First-principles data

Task: estimate the r²SCAN result for tetragonal MnFe₂Pt in I4/mmm, no. 139.
Answer: enthalpy of formation -0.2 eV atom⁻¹

Q: What does r²SCAN give for monoclinic Na₂RuO₃ in C2/c, no. 15?
A: The mean Bader effective charge QB of Na is 0.86 e, the mean Bader effective charge QB of Ru is 1.76 e and the mean Bader effective charge QB of O is -1.16 e.

When TlNi2Se2 (I4/mmm) is measured, the volume is 20.04 Å³/atom (diffraction).
Q: What does r²SCAN give for tetragonal TlNi₂Se₂ in I4/mmm, no. 139?
A: The mean atomic volume is 20 Å3/atom.

Task: estimate the r²SCAN result for monoclinic Sc₄Rh₂In₅ in P2/m, no. 10.
Answer: worst-axis resistivity scaling figure of merit ρ0 × λ 29.5 ×10⁻¹⁶ Ω m²

Task: estimate the r²SCAN result for Ca2Cu(PO4)2 in P-1.
Answer: Js 0.069 T

Q: What does r²SCAN+U give for CaVF6 in P-1?
A: The K0 is 8 GPa.

Q: What does r²SCAN give for orthorhombic TaNiRuPd in Pmmm, no. 47?
A: The σ_abs/V for a small spherical nanoparticle in water at λ = 400–700 nm is 7.8 μm²/μm³ and the σ_abs/V for a small spherical nanoparticle in water at λ = 700–1350 nm is 2.5 μm²/μm³.

Task: estimate the r²SCAN result for tetragonal Sr₂Pt₃InSn₄ in P4̄m2, no. 115.
Answer: hyperbolic spectral bandwidth Δ(ħω) 0.00 eV and interband ε2 averaged over 800–2500 nm 27

Task: estimate the r²SCAN+rVV10 result for monoclinic PdInBi₃ in C2/m, no. 12.
Answer: 4d orbital population per Pd atom (occupied states) 9.3, Pd 4d-band center vs. EF (occupied states) -3.53 eV, 5s orbital population per In atom (occupied states) 1.3, In 5s-band center vs. EF (occupied states) -5.40 eV, 5p orbital population per In atom (occupied states) 1.8 and 6s orbital population per Bi atom (occupied states) 1.9

Q: What does r²SCAN+rVV10 give for NaBa4Ge3S10Cl in P63?
A: The CBM effective mass is 0.55 m_e.

Task: estimate the r²SCAN result for tetragonal Ca₂Pt₄Ga₃Al in P4̄m2, no. 115.
Answer: mean atomic volume 18 Å3/atom

Q: What does r²SCAN give for monoclinic Na₃AsSO₃·7H₂O in P2₁, no. 4?
A: The electron mass parallel to the b-axis is 0.49 m_e, the electron eff. mass (17° off the (100) normal) is 0.59 m_e and the electron effective mass at 17° from the c axis is 0.60 m_e.

Q: What does r²SCAN+rVV10 give for trigonal Er₂H₂IBr₃ in P3m1, no. 156?
A: The CBM effective mass is 0.97 m_e.

Q: What does r²SCAN give for monoclinic Fe₂Ni₂Pd₃ in C2/m, no. 12?
A: The theoretical VBM–CBM gap is 0.0 eV.

Task: estimate the r²SCAN+U+rVV10 result for monoclinic Fe₂(C₂O₄)(HPO₄)₂·4H₂O in P2₁/c, no. 14.
Answer: energy above the hull (EAH) 20 meV/atom and density ρ 2.57 g/cc

Q: What does r²SCAN+U give for triclinic NaSn₂MoF₈ in P1̄, no. 2?
A: The enthalpy of formation is -2.6 eV atom⁻¹.

Q: What does r²SCAN give for hexagonal MgNi₃In₂ in P6/mmm, no. 191?
A: The σ_abs/V for a small spherical nanoparticle in water at λ = 400–700 nm is 23 μm²/μm³ and the σ_abs/V for a small spherical nanoparticle in water at λ = 700–1350 nm is 5.1 μm²/μm³.

Task: estimate the r²SCAN result for the 99Ru Mössbauer parameters of orthorhombic NiRuZnGe in Pmmm, no. 47.
Answer: isomer shift at Ru nuclei with respect to a metallic Ru absorber -0.62 mm/s, eQV_zz(Ru) -0.40 mm/s, Vzz at the Ru nucleus -5.23 ×10²¹ V/m² and Ru-site field-gradient asymmetry parameter 0.50

Q: What does r²SCAN give for tetragonal ScPd₂Zn in I4/mmm, no. 139?
A: The magnitude of CQ(Pd) is 50.9 MHz, the highest nuclear quadrupole resonance frequency of palladium is 15.3 MHz, the Vzz at the Zn nucleus is -2.74 ×10²¹ V/m², the Zn-site field-gradient asymmetry parameter is 0.00, the magnitude of CQ(Zn) is 8.08 MHz and the highest nuclear quadrupole resonance frequency of zinc is 2.42 MHz.

Q: What does HSE06 give for orthorhombic CsSr₂OsO₅ in Immm, no. 71?
A: The theoretical VBM–CBM gap is 2.6 eV.

Q: What does r²SCAN give for orthorhombic SrAgZn₂Al in Imm2, no. 44?
A: The mean Bader effective charge QB of Sr is 1.39 e, the mean Bader effective charge QB of Ag is -1.18 e, the mean Bader effective charge QB of Zn is -0.48 e and the mean Bader effective charge QB of Al is 0.75 e.

Task: estimate the r²SCAN result for orthorhombic TiCuB in Cmcm, no. 63.
Answer: theoretical VBM–CBM gap 0.0 eV

Task: estimate the r²SCAN result for monoclinic V₅W₂Mo₄ in C2/m, no. 12.
Answer: mean atomic volume 15 Å3/atom

Q: What does r²SCAN+rVV10 give for rhombohedral CaLaAsTe in R3m, no. 160?
A: The energy above the hull (EAH) is 53 meV/atom, the cohesion energy is 4.83 eV atom⁻¹, the density ρ is 5.14 g/cc and the formation energy with SOC is -1.825 eV atom⁻¹.

Task: estimate the r²SCAN result for La2Pt3In5 in Cmc21.
Answer: mean atomic volume 23 Å3/atom

Task: estimate the r²SCAN result for hexagonal HfRe₂ in P6₃/mmc, no. 194.
Answer: mean Bader basin volume V_Bader of Hf 13.3 Å^3 and mean Bader basin volume V_Bader of Re 19.0 Å^3

Task: estimate the r²SCAN result for monoclinic Ca₂Au₃Zn₂ in C2/m, no. 12.
Answer: L* 86, CIELAB a* 0.00, colour coordinate b* 3 and colour coordinate C* (CIELAB) 3

Task: estimate the r²SCAN+rVV10 shifted to the HSE06 gap result for orthorhombic Sn₂(BF₄)F₃ in Pnma, no. 62.
Answer: refractive index for 589 nm light polarised parallel to the a-axis 1.68, n (E ∥ b, λ = 589 nm) 1.70 and refractive index along the c axis at 589 nm 1.69

Task: estimate the r²SCAN result for rhombohedral Ti₅CN₄ in R3̄m, no. 166.
Answer: reflectance at 450 nm 25 %, reflectance at 550 nm 27 %, reflectance at 633 nm 59 % and reflectance at 650 nm 66 %

Q: What does r²SCAN+rVV10 shifted to the HSE06 gap give for tetragonal Cs₂TcBrCl₅ in I4mm, no. 107?
A: The photon energy hν at the 1 per micron onset of direct absorption is 3.36 eV, the theoretical onset energy in excess of the band gap Eg is 0.13 eV, the photon energy hν at the 10 per micron onset of direct absorption is 3.41 eV, the α_dir(589 nm) is 0.00 per μm and the η_max of an ideal 0.5 μm thick solar cell (direct transitions only) is 1.7 %.

Task: estimate the r²SCAN result for monoclinic Y₂Ir₂In in C2/c, no. 15.
Answer: interband ε2 at 0.5 eV 50, interband ε2 at 0.75 eV 33, interband ε2 at 1 eV 27, interband ε2 at 1.25 eV 23, interband ε2 at 1.5 eV 21 and interband ε2 at 2 eV 19

Task: estimate the r²SCAN+rVV10 result for Ba9Bi3N2 in P-3m1 (remark: metallic, and in good metals electrons carry most of the heat).
Answer: B/G ratio 1.62, longitudinal speed of sound 2.89 km/s, speed of sound (transverse waves) 1.68 km/s, Debye-averaged speed of sound 1.87 km/s, Debye temperature (ΘD) 169 K and κ_min 0.32 W/m·K